DFT results

compound; space group; case; observed; functional; remark; result
trigonal ordered In0.25Al0.75N; #156; biaxial ε∥ = -1%, (0001) plane; -; PET-MAD-S 1.6 (machine-learned potential); -; volume 11.5 Å³ per atom
Pt2CuAl; P4/mmm; +1% biaxial strain in the (100) plane; -; PBE; -; volume 14.2 Å³ per atom
MoO3; -; two-dimensional (2D) nanosheet; -; PBE; -; electron affinity 6.80 eV
defect chalcopyrite CdGa2Se4; I-4; -2% biaxial strain in the (001) plane; unstrained CdGa2Se4 (defect chalcopyrite, I-4): a = 5.743, c = 10.73 Å (298 K), density = 5.32 g/cm³; r2SCAN; -; "lattice constant a 5.696 Å; lattice constant c 11.06 Å; density 5.253 g/cm³; mean distance to the nearest neighbour 2.450 Å; shortest distance from Cd to its first shell of neighbours 2.642 Å; longest distance from Cd to its first shell of neighbours 2.642 Å"
MgCdSnGeO6; R3; -1.5% biaxial strain in the (0001) plane; -; PBEsol; -; volume 10.8 Å³ per atom
rhombohedral ordered In0.4Ga0.6N; #160; -; -; GFN1-xTB (tight binding); -; "shear modulus (Hill average) 41.20 GPa; Young's modulus (Hill average) 107.2 GPa; elastic constant C11 146.1 GPa; elastic constant C12 59.67 GPa; elastic constant C13 56.49 GPa; elastic constant C33 170.9 GPa"
MnP-type CrP; #62; biaxial ε∥ = -0.75%, (001) plane; unstrained CrP (Pnma): volume = 12.47 Å³/atom (diffraction); PBEsol; -; volume 11.6 Å³ per atom
monoclinic ZrGeO4; #14; -; ZrGeO4 (I41/a): volume = 10.41 Å³/atom (diffraction); MACE-MPA-0 (machine-learned potential); -; volume 11.4 Å³ per atom
orthorhombic TiSi; #65; -; -; WC; -; "density of states within about 0.2 eV of the Fermi level 0.542 states/eV per atom; mean Fermi velocity 4.388 10⁵ m/s"
orthorhombic LaYAl2O6; #44; -; -; rSCAN; doubtful: it includes the strain energy of another functional's geometry; formation energy -3.68 eV per atom
trigonal MgSnN2; #156; -; -; PET-MAD-S 1.6 (machine-learned potential); without LO-TO splitting; highest zone-center phonon frequency 685 cm⁻¹
rhombohedral CdGa2O4; #160; +4.5% shear deformation between [1-100] and [0001]; -; PBEsol; -; mean electron effective mass 0.21 electron masses
1T-HfSe2; -; biaxial ε∥ = +0.8%, (0001) plane; -; PET-OMAD-S+D3(BJ) (machine-learned potential); -; "energy relative to the unstrained cell 1.132 meV/atom; mean in-plane stress, positive in tension 0.995 GPa"
monoclinic Pt3NiGe2Si2; #6; -; -; SevenNet-0 (machine-learned potential); without LO-TO splitting; highest zone-center phonon frequency 361 cm⁻¹
trigonal ordered K0.5Na0.5Cl; #164; biaxial ε∥ = +0.75%, (0001) plane; -; PBE; -; "lowest optical phonon at the zone centre (negative if imaginary) 89.43 cm⁻¹; mean electronic relative permittivity 2.385"
TlInS2; I4/mcm; on the lattice of TlInSe2; -; PBEsol; -; lowest optical phonon at the zone centre (negative if imaginary) -25.71 cm⁻¹
Sc3In2N5; C2/m; +1% uniaxial strain along [001], other dimensions held; -; PBEsol; doubtful: the differences between the cells may be largely numerical noise or rounding; mean electron effective mass 0.50 electron masses
WNbTe4; -; two-dimensional (2D) nanosheet; -; WC; -; theoretical band gap 0.00 eV
monoclinic ordered WS1.25Se0.75; #6; biaxial ε∥ = +2%, (001) plane; -; LDA; -; hole mass (harmonic mean over directions) 0.678 m_e
rutile SnO2; #136; -; band gap = 3.6 eV (300 K, optical); PBEsol; -; theoretical band gap 1.17 eV
Sb2SeTe2; -; two-dimensional (2D) nanosheet; -; PBEsol; -; ionization potential 4.94 eV
trigonal CuGaOSe; #156; -; -; PBE+U; doubtful; mean Fermi velocity 3.335 10⁵ m/s
L12 Pt3Ga; -; uniaxial strain ∥ [001]: +4.5%; -; revTPSS; -; "density of states within about 0.2 eV of the Fermi level 0.676 states/eV per atom; mean Fermi velocity 3.476 10⁵ m/s; uniaxial stress, positive in tension 9.616 GPa"
ScBiO2S; I4mm; -; -; PW91; doubtful; hole mass (harmonic mean over directions) 0.628 m_e